Calculated properties

ScGa in #62 (keeping the ScSi lattice) was studied in r²SCAN-L, where its near-Fermi-level density of states (DOS, window half-width ≈ 0.2 eV) equals 0.730 states/eV per atom.

Mg2Zn2SiGeO8 in Cm (at 12 GPa) was studied in TPSS, where its electron effective mass m* equals 0.33 m_e.

W₃Pd₂ in #139 ((110) biaxial strain, ε = +3%) was studied in TM, where its calculated band-gap energy equals 0.00 eV.

Within HSE06, CaRhO₆Br in #149 ((0001) biaxial strain, ε = +2.4%) is found to have a calculated band-gap energy of 2.40 eV.

CoNi4 in Immm (on the lattice of RuNi4) was studied in r²SCAN, where its mean nearest-neighbour distance equals 2.483 Å and its mean distance between the cobalt site and the 12 closest atoms equals 2.503 Å.

Within PBEsol, Pt₃Al in #139 is found to have a near-Fermi-level density of states (DOS, window half-width ≈ 0.2 eV) of 0.953 states/eV per atom and an average band velocity magnitude at E_F of 3.027 10⁵ m/s.

Within HSE06, CsKPH5 in Cm is found to have a D_calc of 2.086 g/cc, a mean nearest-neighbour distance of 2.035 Å, a lattice parameter a of 8.073 Å, a unit-cell edge length b of 4.342 Å, a c-axis lattice parameter of 9.453 Å and a conventional unit cell angle β of 92.16 degrees.

Mg₂ZrSnN₄ in #10 was studied in PBEsol, where its cell volume per atom equals 11.3 Å3/atom.

Within MS-B86bl, Au₅In₂Bi₂ in #164 is found to have a near-Fermi-level density of states (DOS, window half-width ≈ 0.2 eV) of 0.411 states/eV per atom.

Within PET-OMat-S (machine-learned potential), Nb₂CoNiSi₂ in #166 is found to have a C44 of 58.93 GPa, a ν_H of 0.358, an isotropic aggregate V_P of 5.922 km/s, a v_t (polycrystal) of 2.782 km/s and a Debye temperature from elastic constants of 373.8 K.

ordered Hf₀.₇₅Zr₀.₂₅O₂ in #121 ((001) biaxial strain, ε = +2%) was studied in PBEsol, where its cell volume per atom equals 11.3 Å3/atom.

TaNi in #221 (keeping the TaCu lattice) was studied in PBEsol, where its near-Fermi-level density of states (DOS, window half-width ≈ 0.2 eV) equals 1.393 states/eV per atom and its highest spin moment of any atom equals 0.000 Bohr magnetons.

K₂WF₆ in #189 was studied in PBEsol, where its D_calc equals 5.162 g/cc, its mean nearest-neighbour distance equals 2.256 Å, its lattice parameter a equals 6.416 Å, its c-axis lattice parameter equals 3.393 Å and its mean distance between the tungsten site and the 9 closest atoms equals 2.149 Å.

Within PBEsol+DMFT, Ti₄NiGaN₂ in #187 (under uniaxial strain of -1.5% in the [11̄00] direction) is found to have a largest paramagnetic-state d-shell local moment at long times of 0.100 Bohr magnetons, a largest unscreened (instantaneous) d-shell local moment of 1.549 Bohr magnetons and a quasi-particle mass in units of the bare band mass of 1.220.

MoReIrGe in #216 was studied in PET-OMat-S (machine-learned potential) (remark: without LO-TO splitting), where its highest optical phonon frequency at Γ equals 191 cm-1.

Within LDA, Tl₂HfCl₄Br₂ in #12 is found to have a cell volume per atom of 26.2 Å3/atom.

GaAl4NAs4 in Imm2 was studied in r²SCAN, where its lattice parameter a equals 3.868 Å, its unit-cell edge length b equals 19.39 Å, its c-axis lattice parameter equals 5.334 Å, its D_calc equals 4.079 g/cc and its mean nearest-neighbour distance equals 2.241 Å.

BaCuPS₄ in #82 was studied in PET-OMAD-S (machine-learned potential), where its cell volume per atom equals 25.2 Å3/atom.

Within LAK, Ta₂NbN₃ in #174 ((0001) biaxial strain, ε = -1.5%) is found to have a near-Fermi-level density of states (DOS, window half-width ≈ 0.2 eV) of 0.082 states/eV per atom.

Within MEAM (force field), Fe₂Mn in #71 (remark: not the ground state) is found to have a Voigt–Reuss–Hill shear modulus of 43.48 GPa, a polycrystalline Young's modulus (Hill) of 118.8 GPa, a ν_H of 0.366, an isotropic aggregate V_P of 5.174 km/s, a v_t (polycrystal) of 2.379 km/s and a Debye temperature from elastic constants of 348.5 K.

Within r²SCAN, TaVMo in #74 is found to have a lattice parameter a of 5.133 Å, a unit-cell edge length b of 5.142 Å, a c-axis lattice parameter of 7.237 Å, a D_calc of 11.40 g/cc, a mean nearest-neighbour distance of 2.709 Å and a minimum distance from Mo to its nearest neighbors of 2.564 Å.

Mo₈Ni in #139 was studied in OFR2, where its near-Fermi-level density of states (DOS, window half-width ≈ 0.2 eV) equals 1.054 states/eV per atom.

SrTaO3 in Pm-3m (on the lattice of SrVO3) was studied in rMS-RPBEl, where its near-Fermi-level density of states (DOS, window half-width ≈ 0.2 eV) equals 0.189 states/eV per atom.

C16H24I4CuN2 in C2 was studied in r²SCAN+D3(BJ), where its cell volume per atom equals 12.3 Å3/atom.

Within revTPSS, Sc4As2Se3 in C2/m (remark: doubtful: it includes the strain energy of another functional's geometry) is found to have a ΔH_f of -1.49 eV/atom.

CH₃BCl₅NSi in #11 was studied in LDA, where its cell volume per atom equals 16.2 Å3/atom. In experiments on CH3BCl5NSi (P21/m), the volume is 18.13 Å³/atom (100 K, diffraction).

beta-PbO in Pbcm was studied in r²SCAN+rVV10, where its lattice parameter a equals 5.918 Å, its unit-cell edge length b equals 5.501 Å, its c-axis lattice parameter equals 4.721 Å, its D_calc equals 9.646 g/cc, its mean nearest-neighbour distance equals 2.234 Å and its minimum distance from O to its nearest neighbors equals 2.234 Å. As measured, PbO (Pbcm) has a = 5.891, b = 5.489, c = 4.775 Å (diffraction, on the paper's own axes) and a density of 9.64 g/cm³ (massicot (orthorhombic)).

Within rMS-RPBEl, WMn₂Al in #123 (remark: doubtful) is found to have a net magnetic moment μ of 0.20 Bohr magnetons per atom.

Within TPSS, Bi₂RuTiO₆ in #12 is found to have a near-Fermi-level density of states (DOS, window half-width ≈ 0.2 eV) of 0.353 states/eV per atom.

Within LDA, ordered PbSr₀.₅Ca₀.₅S₂ in #10 is found to have a calculated band-gap energy of 1.52 eV.

Within r²SCAN, LaRuC₂ in #76 is found to have a cell volume per atom of 15.0 Å3/atom.

Within MACE-MPA-0 (machine-learned potential), IrSi in Pmmn is found to have a ΔH_f of -0.58 eV/atom. In the lab, IrSi (Pnma) shows a formation enthalpy of -134 kJ/mol (298 K).